Calculated properties

DFT (r2SCAN) predicts that Cs1 F7 Sb2 in No. 15 has a calculated direct band gap of 4.89 eV.
hybrid DFT (HSE06) predicts that CdSiP2 in I-42d has a calculated direct band gap of 1.98 eV. Experimentally, it has a smallest direct gap of 2.71 eV (300 K, reflectance spectra).
hybrid DFT (HSE06) gives spinel magnesium scandium sulfide a calculated direct band gap of 2.63 eV. Experiment gives it a band gap of 3.0 eV (powder, 300 K, optical).
DFT (r2SCAN) gives Bi2 K1 O6 Rb1 in No. 148 a calculated direct band gap of 1.81 eV.
DFT (r2SCAN) gives Ba2ScGaO5 in Imma a calculated direct band gap of 3.40 eV.
r2SCAN+rVV10 predicts that cubic barium zirconium oxide in No. 221 has a calculated direct band gap of 3.96 eV. Experiment gives it a smallest direct gap of 4.86 eV (cubic perovskite, UV-visible transmittance).
hybrid DFT (HSE06) predicts that ScPS4 (scandium thiophosphate) in No. 2 has a calculated direct band gap of 2.89 eV.
hybrid DFT (HSE06) gives Th5O6Se4 in I4/mmm a calculated direct band gap of 1.77 eV.
hybrid DFT (HSE06) gives Bi1 Lu1 O4 in No. 119 a calculated direct band gap of 2.75 eV.
hybrid DFT (HSE06) predicts that PbHfO3 in Pna21 has a calculated direct band gap of 3.88 eV. Experiment gives PbHfO3 (perovskite, Pbam) a band gap of 3.4 eV (optical measurement).
hybrid DFT (HSE06) gives Tl2SnCl4F2 in C2/m a calculated direct band gap of 4.59 eV.
hybrid DFT (HSE06) predicts that GaCl2 in Pnna has a calculated direct band gap of 4.55 eV.
DFT (r2SCAN) predicts that Ca1 O8 Si3 Zn1 in No. 2 has a calculated direct band gap of 4.83 eV.
hybrid DFT (HSE06) predicts that Cs2PtAs2 in Cmcm has a calculated direct band gap of 1.78 eV.
hybrid DFT (HSE06) gives Na2 O4 Rb1 V1 in No. 121 a calculated direct band gap of 5.51 eV.
hybrid DFT (HSE06) predicts that Li2 O4 Pb1 Zn1 in No. 119 has a calculated direct band gap of 3.09 eV.
hybrid DFT (HSE06) predicts that F2 La1 O1 Tl1 in No. 129 has a calculated direct band gap of 3.81 eV.
DFT (r2SCAN) predicts that La2Be2GeO7 in P-421m has a calculated direct band gap of 4.91 eV.
hybrid DFT (HSE06) gives CuAlS2 (copper aluminium disulphide) in No. 26 a calculated direct band gap of 2.93 eV. Experiment gives CuAlS2 (chalcopyrite, I-42d) a band gap of 3.5 eV.
hybrid DFT (HSE06) predicts that Tl2ZnO2Cl4 in C2/m has a calculated direct band gap of 2.88 eV.
hybrid DFT (HSE06) gives B6 Cs2 O12 Th1 in No. 148 a calculated direct band gap of 7.18 eV.
DFT (r2SCAN) predicts that O9 Si2 V2 in No. 164 has a calculated direct band gap of 3.64 eV.
hybrid DFT (HSE06) predicts that TlCuBeSe2 in Cccm has a calculated direct band gap of 1.56 eV.
optB86b-vdW gives Cd1 Cu2 I4 in No. 23 a calculated direct band gap of 1.52 eV.
hybrid DFT (HSE06) predicts that Se3 Sn1 Sr2 in No. 44 has a calculated direct band gap of 2.33 eV.
hybrid DFT (HSE06) gives NbMoO4Cl3 in P1 a calculated direct band gap of 3.31 eV.
HSE06+D3 predicts that Cs2Ba2Mg3(CO3)6 in R-3 has a calculated direct band gap of 5.52 eV, a D_calc of 3.95 g/cm^3 and an energy relative to competing phases of 21 meV atom⁻¹.
hybrid DFT (HSE06) gives cubic perovskite rubidium tantalate a calculated direct band gap of 3.93 eV.
r2SCAN+D4 predicts that Si(SO4)2 in P-4 has a calculated direct band gap of 6.58 eV.
hybrid DFT (HSE06) gives H1 Li3 O2 in No. 46 a calculated direct band gap of 5.60 eV.
DFT (r2SCAN) predicts that RbBi2F7 in P-421m (no spin) has a calculated direct band gap of 4.25 eV.
hybrid DFT (HSE06) predicts that Al1 F7 Pb1 in No. 74 has a calculated direct band gap of 5.56 eV.